First-principles data

TiCo₂NiSi₂ in Pmn2₁, #31 by PBEsol => volume per atom 11.7 Å3/atom
tristrontium dibismuthide in R-3c, #167 by r2SCAN => volume per atom 46.4 Å3/atom
CrCo₂ in P2₁/m, #11 by r2SCAN => volume per atom 10.3 Å3/atom
Pt3Te2 in R32 by PBEsol => volume per atom 20.8 Å3/atom
Hf₃Nb₃Si₂ in R-3, #148 by MACE-MPA-0 (machine-learned potential) => volume per atom 17.6 Å3/atom
TiMnS₄ in P2/m, #10 by rVV10 => volume per atom 19.3 Å3/atom
Ag₃La₂GaO₆ in C2/m, #12 by PBEsol => volume per atom 16.3 Å3/atom
Sc2Se2Te in Immm by PBEsol => volume per atom 25.8 Å3/atom
InAl₂As₃ in Cm, #8 by PBEsol => volume per atom 24.5 Å3/atom
trirutile zinc tantalate by HSE06 => volume per atom 11.5 Å3/atom [observed: ZnTa2O6 (Pbcn): volume 11.32 Å³/atom (diffraction)]
CaAlAsO in P6₃mc, #186 by r2SCAN => volume per atom 18.5 Å3/atom
In2Al6As6BiSb in Cm by PBEsol => volume per atom 26.0 Å3/atom